Simulation summary

We ran HSE06 hybrid DFT on Pd₂Ba (No. 191) and found that its calculated electronic band gap is 0.00 eV.
When SrGeCl (No. 166) is calculated with HSE06 hybrid DFT, the calculated electronic band gap is 0.34 eV.
When ordered Ga₀.₅Al₀.₅N (No. 129) (biaxially strained by +0.8% in the (001) plane) is calculated with HSE06 hybrid DFT, the calculated electronic band gap is 3.25 eV.
When InNi₆Ta (No. 123) is calculated with DFT-LDA, the calculated electronic band gap is 0.00 eV.
We ran HSE06 hybrid DFT on ordered MgS₀.₅Te₀.₅ (No. 156) and found that its calculated electronic band gap is 2.39 eV.
When NbTiHfN₃ (No. 107) (P = 4.5 GPa) is calculated with HSE06 hybrid DFT, the calculated electronic band gap is 0.00 eV.
When Sr₂TeBr₂ (No. 166) is calculated with rVV10, the calculated electronic band gap is 2.66 eV.
We ran MS-PBEl on Ti2PdPtZn2In2 (P-4m2) and found that its calculated electronic band gap is 0.00 eV.
When dihafnium nitride (No. 58) is calculated with HSE06 hybrid DFT, the calculated electronic band gap is 0.00 eV.
When SnLi₂GeSe₃S (No. 8) (biaxially strained by -0.8% in the (100) plane) is calculated with BEEF-vdW, the calculated electronic band gap is 1.49 eV.
We ran GW (G0W0 from r2SCAN) on PtPdNa₄Se₄ (No. 8) and found that its calculated electronic band gap is 1.75 eV.
When Al₂CaSe₄ (No. 66) is calculated with HSE06 hybrid DFT, the calculated electronic band gap is 3.90 eV.
When AlGa₅In₂P₈ (No. 156) is calculated with HSE06 hybrid DFT, the calculated electronic band gap is 1.57 eV.
We ran DFT-LDA on AlGaMgO₄ (No. 74) and found that its calculated electronic band gap is 4.08 eV.
When GaZnRhIr (No. 216) is calculated with r2SCAN+rVV10+SOC, the calculated electronic band gap is 0.00 eV.
When AuPd₂La (No. 166) is calculated with SCAN, the calculated electronic band gap is 0.00 eV.
We ran CAM-B3LYP on Ga₃AlP₂Sb₂ (No. 5) (biaxially strained by -1% in the (100) plane) and found that its calculated electronic band gap is 4.05 eV.
When GaAlPBi (Pmm2) (on the lattice of GaAlPSb) is calculated with HSE06 hybrid DFT, the calculated electronic band gap is 0.54 eV.
We ran optB86b-vdW on aluminum monoxycarbide (No. 166) and found that its calculated electronic band gap is 0.80 eV.
We ran DFT (PBEsol) on LuCaNaH₆ (No. 174) (P = 5 GPa) and found that its calculated electronic band gap is 2.97 eV.
We ran HSE06 hybrid DFT on SnNbZr (No. 139) and found that its calculated electronic band gap is 0.00 eV.
In experiments on Ni2BaP2 (I4/mmm) at ambient pressure, the band gap is 0 eV (a metal, no gap). We ran HSE06 hybrid DFT on Ni₂BaP₂ (No. 139) (P = 1.5 GPa) (remark: doubtful: it relaxed to a cell whose proportions differ from the given one's by over 8%) and found that its calculated electronic band gap is 0.00 eV.
We ran PBEsol+DMFT on ZnNiIrBa (No. 160) and found that its calculated electronic band gap is 0.00 eV.
We ran PBEsol+SOC on Fe2Pt2Al (C2/m) and found that its calculated electronic band gap is 0.00 eV.